DFT results

According to HSE06+D3, As4S3 (Pnma) has a computed E_g (direct) of 2.63 eV, a computed E_gap with SO coupling of 2.52 eV, a volumetric mass density of 3.92 g/cc and an E_compound − E_competing phases of 36 meV/atom. In experiments on it, the density is 3.58 g/cm³ (dimorphite (II), natural mineral).
At the HSE06 level, CuGdO3 (#62) shows a computed E_g (direct) of 1.66 eV and a volumetric mass density of 7.59 g/cc.
According to HSE06, Tl3(CO3)F (P63/m) has a computed E_g (direct) of 3.91 eV and a computed E_gap with SO coupling of 3.33 eV.
At the HSE06 level, Ba3ZnON2 (P4/mmm) shows a computed E_g (direct) of 1.25 eV and a computed E_gap with SO coupling of 1.15 eV.
According to HSE06, AlPSi2 (#122) has a computed E_g (direct) of 1.19 eV, a volumetric mass density of 2.30 g/cc and an E_compound − E_competing phases of 360 meV/atom.
According to HSE06, CsGeTaS5 (P-1) has a computed E_g (direct) of 1.71 eV and a computed E_gap with SO coupling of 1.70 eV. Experimentally, CsGeTaS5 (triclinic) has a band gap of 1.99 eV.
At the HSE06 level, AgNaO (#139) shows a computed E_g (direct) of 2.63 eV and a computed E_gap with SO coupling of 2.40 eV.
According to HSE06, Cd3Ga2Te6 (#5) has a computed E_g (direct) of 1.50 eV and a computed E_gap with SO coupling of 1.22 eV.
At the HSE06 level, GeO6TeZn (#149) shows a computed E_g (direct) of 4.12 eV.
At the HSE06 level, MgS (#216) shows a computed E_g (direct) of 4.57 eV.
At the HSE06 level, Ba2O6SrTe (#12) shows a computed E_g (direct) of 5.48 eV, a volumetric mass density of 6.15 g/cc and an E_compound − E_competing phases of -42 meV/atom.
According to HSE06, BeMgSe2 (#33) has a computed E_g (direct) of 4.12 eV.
According to HSE06, GeSe (#63) has a computed E_g (direct) of 1.16 eV. In the lab, GeSe (Pnma) shows a smallest direct gap of 1.15 eV (single crystal, room-temperature absorption).
At the r2SCAN level, Br3RbZn (#4) shows a computed E_g (direct) of 4.39 eV.
At the HSE06 level, CaSn3O4 (P-62c) shows a computed E_g (direct) of 2.05 eV and a computed E_gap with SO coupling of 2.04 eV.
According to HSE06, PbSO3 (P21/m) has a computed E_g (direct) of 4.36 eV, a computed E_gap with SO coupling of 3.79 eV, a volumetric mass density of 6.36 g/cc and an E_compound − E_competing phases of 120 meV/atom. Experiment gives PbSO3 (P21/m) a density of 6.37 g/cm³ (scotlandite, measured specific gravity).